- thortveitite-type scandium digermanate, at a pressure of 6 GPa: HSE06 hybrid DFT calculated band gap 6.6 eV
- Pb3Cd2Se5 in R-3m, +1% uniaxial strain along [11-20]: BLYP calculated band gap 0.4 eV
- CaZrPb2O6 in P4mm, on the lattice of CaTiPb2O6: LDA+U calculated band gap 1.5 eV
- SnRuSr2O6 in P4/mmm, #123: DFT (PBEsol) calculated band gap 0.0 eV
- tin(II) oxide in Cmce, #64: PBEsol+D3(BJ) calculated band gap 1.2 eV; vs experiment: SnO (P4/nmm): band gap 0.7 eV
- SnS2 in Fd-3m, +2.4% shear strain between [001] and [110]: HSE06 hybrid DFT calculated band gap 2.1 eV; vs experiment: unstrained SnS2 (P-3m1): band gap 2.34 eV (indirect absorption edge at 5-300 K)
- Ga2Si2O7 in C2/m, #12, uniaxial strain ε = -2.4% along [001]: RS-DDH calculated band gap 6.8 eV
- C2H7NS in Cc, #9: HSE06+D3 calculated band gap 4.9 eV